Simulation summary

MgZn2Be3Te6 (C2) by HSE06 hybrid DFT -> computed bandgap 2.85 eV
triclinic W4V2O17 (P-1) by r2SCAN meta-GGA -> average volume per atom 15.5 Å³ per atom
(1 0 1) orthorhombic Ti4Sr4O11 surface (Amm2) by r2SCAN meta-GGA -> surface formation energy 1.13 J/m²
cubic NbAg3Se2S2 (F-43m) by HSE06 hybrid DFT -> formation energy -0.57 eV atom⁻¹
monoclinic NiCo3Si4 (P2_1) by r2SCAN meta-GGA -> bulk modulus 238 GPa
tetragonal Ta2Ti2Al7Ac8Ba2CsO34 (P4/mmm) by HSE06 hybrid DFT -> computed bandgap 3.41 eV
monoclinic AgO (P2_1/c) by HSE06 hybrid DFT -> computed bandgap 0.87 eV; vs measured: band gap = 1.1 eV (upper end of a quoted experimental range)
orthorhombic Ti4Sr3Cs2O11F2 (Fmm2) by r²SCAN+rVV10 -> computed direct gap Eg^dir 2.93 eV
(1 1 2) tetragonal BiPb2Sr surface (P4/mmm) by r²SCAN+rVV10 -> surface formation energy 0.57 J/m²
hexagonal Ga6Ba7C36 (P-62m) by r²SCAN+rVV10 -> bulk modulus 102 GPa
orthorhombic ZnMg2Cu3Cs3Te6 (Imm2) by r2SCAN meta-GGA -> volumetric mass density 5.20 g/cm^3, ΔE vs. competing phases 19 meV atom⁻¹, E_coh per atom 2.97 eV atom⁻¹
monoclinic InPtTe4 (P2/m) by r²SCAN+rVV10 -> ΔE vs. competing phases 45 meV atom⁻¹, DOS(EF) 0.32 per eV per atom